Calculated properties

Ca1 Cu4 In1 in F-43m, No. 216, uniaxial [001] strain of +0.75%; r2SCAN; volume: 15.5 Å³/atom
Si2 Ta3 Ti1 in Fmm2, No. 42; PBEsol+DMFT; largest lasting moment of a d shell in the paramagnet: 0.101 μB; largest instantaneous moment of a d shell: 1.609 μB; mass enhancement of the quasiparticles: 1.043
MgZnSe2 in I-42d; PBEsol (remark: without LO-TO splitting); top optical phonon: 291 cm-1
Al3 Sn1 Sr2 in R-3m, No. 166; PBEsol; computed band gap: 0.00 eV
Br1 H2 I3 In2 in Fmm2, No. 42; r2SCAN; mean electronic relative permittivity: 5.404; long-wavelength refractive index (mean over directions): 2.325
Au1 Ni1 Sn2 in P-3m1, No. 164; LDA; density of states within about 0.2 eV of the Fermi level: 0.421 states/eV per atom; mean Fermi velocity: 7.749 10⁵ m/s
Au2 Pt3 in P-3m1, No. 164; LDA; density of states within about 0.2 eV of the Fermi level: 0.992 states/eV per atom
Bi2 Cl2 S1 Te1 in P3m1, No. 156; LDA; elastic constant C13: 18.04 GPa; elastic constant C33: 27.53 GPa; elastic constant C44: 12.42 GPa; Poisson's ratio (Hill average): 0.282
Te1 Zn1; QSGW; computed band gap: 2.93 eV; vs lab value: band gap 2.26 eV (bulk)
Ni2 Sn1 in P4/nmm, No. 129; SCAN+rVV10; volume: 13.9 Å³/atom
Al3 B1 N2 P2 in P-4m2, No. 115; sX-LDA; computed band gap: 0.72 eV
Ga2 O3 in R-3, No. 148; PBEsol (remark: without LO-TO splitting); top optical phonon: 663 cm-1; vs lab value: Ga2 O3 (beta, monoclinic, C2/m): highest zone-centre phonon 767.3 cm⁻¹ (293 K, polarized micro-Raman)
In2GaN3 in P3m1; PBEsol; lowest optical phonon at the zone centre (negative if imaginary): 69.52 cm⁻¹
Ni1 Ti2 in I4/mcm, No. 140, with the lattice vectors of Hf$_2$Ni; SCAN+rVV10; density of states within about 0.2 eV of the Fermi level: 1.800 states/eV per atom
rock-salt SnSe; r2SCAN; computed band gap: 0.00 eV; vs lab value: SnSe (orthorhombic distorted rocksalt): band gap 0.9 eV
As1 Au1 O2 in P2$_1$/m, No. 11; r2SCAN (remark: doubtful: it relaxed to a cell whose proportions differ from the given one's by over 8%); static permittivity: 12.7
zinc-blende AlP in F-43m; r2SCAN; computed band gap: 1.92 eV; vs lab value: band gap 2.52 eV
A15 Ta$_3$Pt; BEEF-vdW; bulk modulus: 222 GPa
Mg2 Se1 Te1 in R-3m, No. 166, uniaxial [1-100] strain of +1%; LAK; volume: 24.0 Å³/atom
In1 Sc1 Te3 in Cmc2$_1$, No. 36; HSE06+D3(BJ); volume: 30.8 Å³/atom
Hf1 Pb1 Zr1 in P4/nmm, No. 129; AM05 (remark: doubtful: it includes the strain energy of another functional's geometry); energy of formation: -0.14 eV/atom
La6 Mn1 N2 Zn1 in I4/mmm, No. 139, under biaxial strain of +2.4% in the (110) plane; LDA; density of states within about 0.2 eV of the Fermi level: 1.042 states/eV per atom; spin polarisation near the Fermi level: -10.29 %; largest spin moment on one atom: 3.626 μB
Mo1 Ru1 Ta1 V1 in P4mm, No. 99; PBEsol+SOC (remark: doubtful: it includes the strain energy of another functional's geometry); energy of formation: -0.25 eV/atom
Lu1 N2 V1 in P6$_3$/mmc, No. 194; PBEsol; bulk modulus: 254 GPa
Al2 As5 Ga2 In1 in I-4m2, No. 119; SevenNet-0 (machine-learned potential); energy of formation: -0.38 eV/atom
TaCu in P4/mmm; r2SCAN; density: 13.75 g/cm³; mean distance to the nearest neighbour: 2.746 Å; lattice constant a: 2.771 Å; lattice constant c: 3.847 Å; mean distance from the Cu site to its 12 nearest neighbours: 2.754 Å
H6 Rb2 Sn1 in P-3m1, No. 164; MACE-MPA-0 (machine-learned potential); lowest optical phonon at the zone centre (negative if imaginary): 61.48 cm⁻¹
In4 P3 Sb1 in I-42m, No. 121; PET-OMat-S (machine-learned potential); elastic constant C44: 37.85 GPa; Poisson's ratio (Hill average): 0.267; Vickers hardness (empirical estimate): 4.264 GPa; longitudinal speed of sound in a polycrystal: 4.270 km/s; transverse speed of sound in a polycrystal: 2.408 km/s; elastic Debye temperature: 260.4 K
WRuAl2 in I4/mmm; MACE-MPA-0 (machine-learned potential); elastic constant C44: 91.66 GPa; Poisson's ratio (Hill average): 0.406; longitudinal speed of sound in a polycrystal: 5.180 km/s; transverse speed of sound in a polycrystal: 2.062 km/s; elastic Debye temperature: 284.8 K
Cu1 Rh2 Si1 in P4/mmm, No. 123; MACE-MPA-0 (machine-learned potential); volume: 13.1 Å³/atom
Al1 Ga1 In2 N2 Sb2 in Pm, No. 6; PBEsol; volume: 21.7 Å³/atom
B2 Nb1 Ti1 in Pm, No. 6; r²SCAN+SOC; density of states within about 0.4 eV of the Fermi level: 0.372 states/eV per atom; energy of mixing from NbB and TiB in the Cmcm structure: -9.708 meV/atom